{"compound": "Ga2AsP", "space_group": "P-4m2", "system": "neutral Ga vacancy (next to 4 P), 32-atom cell", "method": "DFT-PBE", "remark": "doubtful", "net spin magnetization integrated over the cell [Bohr magnetons]": 0.141, "maximum local spin moment [Bohr magnetons]": 0.013}
{"compound": "hexagonal AlInO3 (10-10)", "space_group": "P63/mmc", "system": "8.5 Å film", "method": "PET-OMAD-S+D3(BJ) (machine-learned potential)", "γ_surf [J/m²]": 1.44}
{"compound": "NbMnGe", "space_group": "P-62m", "system": "(10-10) surface, 5.5 Å film", "method": "DFT (LDA)", "near-Fermi-level density of states (DOS, window half-width ≈ 0.2 eV) [states/eV per atom]": 0.925, "spin polarisation in the vicinity of the Fermi level [%]": 3.41, "maximum local spin moment [Bohr magnetons]": 2.125}
{"compound": "tetragonal Zr2Ni", "space_group": "I4/mcm", "method": "DFT-r2SCAN", "atomic volume [Å³/atom]": 18.3, "experiment": "volume 18.47 Å³/atom (diffraction)"}